Computed values

Q: What does MACE-MPA-0+D3(BJ) (machine-learned potential) give for Sc5GaN6 in P4/mmm (-1% (001) biaxial strain)?
A: The volume is 10.8 Å³ per atom.

Q: What does DFT-PBE give for SnSi2Ge3 in Cm (Imm2 order)?
A: The volume is 24.3 Å³ per atom.

Experiment gives unstrained Bi2S3 (Pnma) a volume of 25.36 Å³/atom (diffraction).
Q: What does rev-vdW-DF2 give for Bi2S3 in R-3m (-0.75% biaxial strain in the (0001) plane)?
A: The volume is 25.9 Å³ per atom.

Measurements on LiNbO3 (R3c) find a volume of 10.62 Å³/atom (diffraction).
Q: What does MACE-MPA-0 (machine-learned potential) give for LiNbO3 in C2/m?
A: The volume is 12.7 Å³ per atom.

Task: estimate the PET-MAD-S 1.6 (machine-learned potential) result for Ag2ClBr in P4/mmm.
Answer: volume 21.5 Å³ per atom

Q: What does DFT-PBE give for TiMoC in I-4m2?
A: The volume is 13.0 Å³ per atom.

Q: What does DFT-PBE give for Mg2CuPAs in P3m1?
A: The volume is 18.7 Å³ per atom.

Measurements on LaNi2P2 (I4/mmm) find a volume of 15.47 Å³/atom (diffraction).
Task: estimate the MACE-MPA-0 (machine-learned potential) result for LaNi2P2 in I4/mmm.
Answer: volume 15.3 Å³ per atom

Q: What does AM05 give for GeSiCSn in Cm?
A: The volume is 18.0 Å³ per atom.

Q: What does PET-OMat-S (machine-learned potential) give for Mo3InSe3 in P63/m?
A: The volume is 22.9 Å³ per atom.

Task: estimate the PBE+D3(BJ) result for ZrSnS3Te in P3m1 (-1.5% biaxial strain in the (0001) plane).
Answer: volume 23.7 Å³ per atom

Task: estimate the MACE-MPA-0 (machine-learned potential) result for VMnAlC in P3m1 (P3m1-ordered, unlike-pair fraction 17%).
Answer: volume 11.5 Å³ per atom

Experiment gives YTaO4 (P2/c) at ambient pressure a volume of 12.25 Å³/atom (diffraction).
Q: What does SevenNet-l3i5 (machine-learned potential) give for YTaO4 in P-4m2 (at 1.5 GPa)?
A: The volume is 11.5 Å³ per atom.

Q: What does DFT (LDA) give for WMoSe4 in P-3m1 (at 6 GPa)?
A: The volume is 18.3 Å³ per atom.

When BaAg2SnSe4 (I222) is measured, the volume is 27.81 Å³/atom (298 K, diffraction).
Task: estimate the DFT-PBEsol result for BaAg2SnSe4 in I222.
Answer: volume 27.2 Å³ per atom

Q: What does DFT-PBEsol give for Ta2Se5 in Pmmn?
A: The volume is 31.0 Å³ per atom.

Task: estimate the SevenNet-0 (machine-learned potential) result for HfNb4C2N3 in R3m (at 16 GPa).
Answer: volume 10.8 Å³ per atom

Q: What does DFT-PBE give for Cs2IBr in R-3m?
A: The volume is 55.3 Å³ per atom.

Task: estimate the DFT-PBE result for TiTaGeSi3 in C2 (at 3 GPa).
Answer: volume 14.7 Å³ per atom

In experiments on KCl (Fm-3m), the volume is 31.08 Å³/atom (298 K, diffraction).
Task: estimate the DFT-PBEsol result for rock-salt KCl in Fm-3m.
Answer: volume 30.3 Å³ per atom

Q: What does DFT-PBE give for HfSi3C2Ge2 in Cmm2?
A: The volume is 16.5 Å³ per atom.

In experiments on SnSe2 (P-3m1), the volume is 25.64 Å³/atom (diffraction).
Q: What does PET-OMat-S+D3(BJ) (machine-learned potential) give for 1T-SnSe2 in P-3m1?
A: The volume is 25.7 Å³ per atom.

Q: What does DFT-PBE give for InGaAsSb in Pmm2 (+2.4% biaxial strain in the (001) plane)?
A: The volume is 30.6 Å³ per atom.

Measurements on Ag2Se (P212121) find a volume of 19.86 Å³/atom (290 K, diffraction).
Task: estimate the DFT-r2SCAN result for Ag2Se in P21/c.
Answer: volume 21.3 Å³ per atom

Task: estimate the SevenNet-0 (machine-learned potential) result for BaSrRu2O6 in Imm2 (uniaxial strain ε = -1.5% along [010]).
Answer: volume 13.0 Å³ per atom

Q: What does MACE-MPA-0 (machine-learned potential) give for NbMoN2 in Imm2?
A: The volume is 10.5 Å³ per atom.

Task: estimate the DFT (LDA) result for Ge2STe in R-3m.
Answer: volume 21.8 Å³ per atom

Experimentally, CdF2 (Fm-3m) has a volume of 13.03 Å³/atom (diffraction).
Task: estimate the DFT-PBEsol result for CdF2 in P3121.
Answer: volume 13.0 Å³ per atom

Task: estimate the DFT-PBEsol result for TaCrMo2N4 in P-6m2 (uniaxial strain ε = -0.75% along [11-20]).
Answer: volume 9.5 Å³ per atom

Q: What does DFT-r2SCAN give for SnGe in R-3m (-1.5% (11-20) biaxial strain)?
A: The volume is 28.6 Å³ per atom.

Q: What does PET-OMat-S (machine-learned potential) give for PbMgSSe in P3m1?
A: The volume is 31.4 Å³ per atom.

Task: estimate the DFT-PBE result for SnSiGe2 in Pm (-0.75% (100) biaxial strain).
Answer: volume 25.5 Å³ per atom